DFT results

Within r2SCAN, Ti₃PtC (space group Cmcm) is found to have a V/N of 14.1 Å³ per atom.
Ba₄ZnO (space group Immm) was studied in r2SCAN, where its V/N equals 36.9 Å³ per atom.
Within r2SCAN, La₃CSb (space group P6₃/mmc) is found to have a V/N of 27.6 Å³ per atom.
disodium hexachlorostannate (space group Pnnm) was studied in HSE06, where its V/N equals 28.8 Å³ per atom.
Within B3LYP, Zn₃BeS₄ (space group R3m) is found to have a V/N of 19.2 Å³ per atom.
Within r2SCAN, Ca3Mo2O7 (space group Cmc21) is found to have a V/N of 12.6 Å³ per atom.
thulium sesquitelluride (space group Fddd) was studied in r2SCAN+rVV10, where its V/N equals 33.0 Å³ per atom.
Within PBEsol, Hf₄CoGa (space group P4/mcc) is found to have a V/N of 18.3 Å³ per atom.
TaGa₂ (space group Pnma) was studied in r2SCAN, where its V/N equals 15.9 Å³ per atom.
Within HSE06, zinc-blende GaAs (space group F-43m) is found to have a V/N of 22.9 Å³ per atom. In the lab, it shows a volume of 22.59 Å³/atom (diffraction).
Within HSE06, YIn(BO3)2 (space group R-3) is found to have a V/N of 11.2 Å³ per atom.
Within r2SCAN, NaBaSbS₃ (space group P2₁/c) is found to have a V/N of 27.6 Å³ per atom. In the lab, it shows a volume of 26.95 Å³/atom (296 K, diffraction).
t-elemental selenium was studied in r2SCAN+rVV10, where its V/N equals 27.0 Å³ per atom. As measured, Se (P3121) has a volume of 27.10 Å³/atom (diffraction).
Within r2SCAN, AlZr₄Se₈ (space group F4̄3m) is found to have a V/N of 24.5 Å³ per atom.
Sr₂Ca₆Ir (space group Fm3̄m) was studied in r2SCAN, where its V/N equals 41.5 Å³ per atom.
YIn7 (space group Fm-3m) was studied in r2SCAN, where its V/N equals 25.8 Å³ per atom.